Sb₄S₃Te₃ in R3m, No. 160
functional: PBE+D3(BJ)
atomic volume: 27.2 Å^3/atom

Fe₂Co₇Ni in P3m1, No. 156
functional: SevenNet-l3i5 (machine-learned potential)
lowest q = 0 optical phonon frequency ν_opt (minus sign if imaginary): 53.26 cm⁻¹

PbZnSeTe in R3m
functional: vdW-DF
atomic volume: 32.4 Å^3/atom

β-indium(II) selenide
functional: HSE06
calculated smallest direct gap: 0.977 eV
experiment: band gap 1.27 eV (300 K, optical absorption)

Ge₂BiSc₃Te₈ in Pm, No. 6
functional: r2SCAN
ΔHf: -0.55 eV atom⁻¹

AlNbO₄ (aluminium niobate) in P4̄m2, No. 115, 20 GPa
functional: PBEsol
unit-cell parameter a: 3.309 Å
lattice parameter c: 4.911 Å
mass density: 5.680 g/cc
nearest-neighbor distance averaged over all atoms: 1.877 Å
shortest bond length from Nb to its first coordination sphere: 1.884 Å
distance from niobium to the furthest atom in its first coordination sphere: 1.884 Å

VHfZrNbO₈ in I4̄, No. 82, 6 GPa
functional: r2SCAN
net magnetic moment μ: 0.17 μ_B/atom

TiVO4 in I-4m2, started as Imm2
functional: r2SCAN
remark: doubtful: it includes the strain energy of another functional's geometry
E − E(Pmc21): -9.13 meV/atom

AlBP2 in C2/m
functional: SCAN
remark: doubtful: it includes the strain energy of another functional's geometry
ΔHf: -0.06 eV atom⁻¹

InP (indium(III) phosphide) in P6₃mc, No. 186, 10 GPa
functional: PBE
atomic volume: 23.3 Å^3/atom
experiment: InP (F-43m) at ambient pressure: volume 25.27 Å³/atom (diffraction)

Ge₂Sn₂S₃Se in Pm, No. 6
functional: rev-vdW-DF2
remark: doubtful: it includes the strain energy of another functional's geometry
ΔHf: -0.42 eV atom⁻¹

InGaAl3P5 in Imm2, -2.4% biaxial strain in the (010) plane
functional: PBE+D4
electron effective mass: 0.37 m0